DFT results

KNaS2O5 (No. 11); r2SCAN meta-GGA (remark: doubtful: the cell and its end members may not have kept one structure); mixing energy relative to K2S2O5 and Na2S2O5 in the P21/m structure 27.82 meV/atom
KRbLaYTe4 (No. 10); GW (G₀W₀@r²SCAN); calculated E_gap 2.5 eV
Ga6P3AsSb2 (No. 156); PET-OMAD-S (machine-learned potential); bulk modulus 64 GPa
Cu3AsS4 (No. 215), +2% uniaxial deformation along [110], cell otherwise fixed; WC; calculated E_gap 0.0 eV [experiment: unstrained Cu3AsS4 (Pmn21): band gap = 1.24 eV]